Calculated properties

Task: estimate the HSE06 result for LaNd3Ga4O12 [Pm] (remark: 4f levels left out).
Answer: calculated energy gap including spin-orbit interaction 5.54 eV

Q: What does HSE06 give for monoclinic ordered CuGa0.75Al0.25Te2 [C2]?
A: The calculated energy gap including spin-orbit interaction is 1.21 eV.
In the lab, CuGa0.75Al0.25Te2 (alloy, I-42d) shows a band gap of 1.34 eV (nanostructure).

Task: estimate the HSE06 result for Ag3Al2Si3BO12 [C2].
Answer: calculated energy gap including spin-orbit interaction 4.10 eV, ρ 4.11 g/cm^3 and energy relative to the most stable decomposition products 26 meV per atom

Task: estimate the HSE06 result for triclinic Ca11MgGa8Al3Si12AsN36 [P1].
Answer: calculated energy gap including spin-orbit interaction 3.57 eV

Task: estimate the HSE06 result for rhombohedral ordered GeTe0.875Se0.125 [R3m].
Answer: calculated energy gap including spin-orbit interaction 0.53 eV

Q: What does HSE06 give for triclinic Ga14O20S [P-1]?
A: The calculated energy gap including spin-orbit interaction is 3.46 eV, the ρ is 5.80 g/cm^3 and the energy relative to the most stable decomposition products is 31 meV per atom.

Q: What does r²SCAN+U give for monoclinic FeAl7(BAs4O16)(AsO4)5 [C2]?
A: The calculated energy gap including spin-orbit interaction is 3.60 eV.

Q: What does HSE06 give for monoclinic Rb8Zn11GeS16 [C2]?
A: The calculated energy gap including spin-orbit interaction is 2.91 eV.

Q: What does r²SCANh give for Ga16Al15Si2As31 [R3m]?
A: The calculated energy gap including spin-orbit interaction is 1.25 eV, the ρ is 4.47 g/cm^3 and the energy relative to the most stable decomposition products is 17 meV per atom.

Task: estimate the r²SCANh result for monoclinic CuZn22GaMo8N32 [Cm].
Answer: calculated energy gap including spin-orbit interaction 2.29 eV, ρ 6.01 g/cm^3 and energy relative to the most stable decomposition products 18 meV per atom

Task: estimate the HSE06 result for CaMg15Ge16AsN31 [P1].
Answer: calculated energy gap including spin-orbit interaction 3.38 eV

Q: What does HSE06 give for monoclinic AgMg6GaS8 [Cm]?
A: The calculated energy gap including spin-orbit interaction is 2.56 eV, the ρ is 2.67 g/cm^3 and the energy relative to the most stable decomposition products is 38 meV per atom.

Task: estimate the r²SCANh result for orthorhombic BiRhHf15Ti7O48 [Cmm2].
Answer: calculated energy gap including spin-orbit interaction 1.75 eV, ρ 7.99 g/cm^3 and energy relative to the most stable decomposition products 67 meV per atom

Q: What does HSEsol give for K24Bi7AuCl48 [P-1]?
A: The calculated energy gap including spin-orbit interaction is 2.22 eV, the ρ is 2.96 g/cm^3 and the energy relative to the most stable decomposition products is 11 meV per atom.

Task: estimate the HSE06 result for monoclinic Na2MgSnSi4O12 [P2/c].
Answer: calculated energy gap including spin-orbit interaction 5.63 eV

Task: estimate the r²SCANh result for tetragonal Cu16MgGa6ZrB8S32 [P-4].
Answer: calculated energy gap including spin-orbit interaction 1.59 eV, ρ 4.19 g/cm^3 and energy relative to the most stable decomposition products 29 meV per atom

Task: estimate the HSEsol result for cubic Mg12Zn3GeSe16 [I-43m].
Answer: calculated energy gap including spin-orbit interaction 2.19 eV, ρ 3.72 g/cm^3 and energy relative to the most stable decomposition products 64 meV per atom

Task: estimate the r²SCANh result for monoclinic In15IrSi8O40 [P2].
Answer: calculated energy gap including spin-orbit interaction 1.68 eV, ρ 5.13 g/cm^3 and energy relative to the most stable decomposition products 83 meV per atom

Q: What does HSE06 give for cubic ordered Ba0.5Sr1.5TiGeO6 [Pn-3m]?
A: The calculated energy gap including spin-orbit interaction is 4.39 eV, the ρ is 5.98 g/cm^3 and the energy relative to the most stable decomposition products is 60 meV per atom.

Q: What does r2SCAN give for trigonal PbGe5O12 [P-31m]?
A: The calculated energy gap including spin-orbit interaction is 1.06 eV.

Task: estimate the HSE06 result for rhombohedral ordered Ba3.5Sr0.5Pb3TiO12 [R3].
Answer: calculated energy gap including spin-orbit interaction 1.89 eV, ρ 7.85 g/cm^3 and energy relative to the most stable decomposition products 28 meV per atom

Task: estimate the HSE06 result for cubic TiIn31P32 [P-43m].
Answer: calculated energy gap including spin-orbit interaction 1.45 eV

Task: estimate the r²SCAN's bands with HSE06's correction to the gap (with spin-orbit coupling) result for rhombohedral AlSiTe [R-3m] (temperature: 300, carriers: electrons, doping: 19).
Answer: calculated energy gap including spin-orbit interaction 1.49 eV

Q: What does HSE06 give for orthorhombic Au17GaAl18S36 [Amm2]?
A: The calculated energy gap including spin-orbit interaction is 1.34 eV, the ρ is 5.98 g/cm^3 and the energy relative to the most stable decomposition products is 17 meV per atom.